DFT results

- fluorite-type magnesium fluoride: GW (G0W0 from PBE) calculated E_g (direct) 10.64 eV [observed: MgF2 (P42/mnm): band gap = 12.4 eV (reflectance)]
- orthorhombic B2CoNi2Pt (Fmm2), on the lattice of FeCoNi2B2: LDA magnetic moment per atom 0.10 Bohr magnetons per atom
- 3R-molybdenum disulphide, -1.5% biaxial strain in the (0001) plane: GFN1-xTB (tight binding) (remark: doubtful: it relaxed to a cell whose proportions differ from the given one's by over 8%) average volume per atom 17.4 Å^3/atom [observed: unstrained MoS2 (R3m): volume = 17.61 Å³/atom (diffraction)]
- cubic SZO: rigid-ion Morse (force field) Hill shear modulus 100.9 GPa, isotropic Young's modulus in the Voigt–Reuss–Hill (VRH) scheme 255.5 GPa, elastic constant C11 401.2 GPa, elastic constant C12 71.95 GPa, elastic constant C44 71.94 GPa, Voigt-Reuss-Hill Poisson ratio ν_VRH 0.266 [observed: SrZrO3 (Pnma): Poisson's ratio = 0.25; SrZrO3 (perovskite, Pnma): Young's modulus = 170 GPa]
- stannous oxide, 2D sheet, +3% uniaxial strain along a shortest lattice vector: MS2 electron affinity χ 2.58 eV
- Ru3PtPdNi (Pmm2): CHGNet 0.3.0 (machine-learned potential) average volume per atom 14.0 Å^3/atom
- orthorhombic NbTa5 (Cmmm): LDA density of electronic states g(E) within roughly 0.2 eV on either side of the Fermi level 1.306 states/eV per atom
- NbW3Se8 (P-6m2), +3% biaxial strain in the (0001) plane: r2SCAN+rVV10 density of electronic states g(E) within roughly 0.4 eV on either side of the Fermi level 0.217 states/eV per atom, E_strain 25.71 meV/atom, direction-averaged in-plane stress σ_ip (positive for tension) 6.230 GPa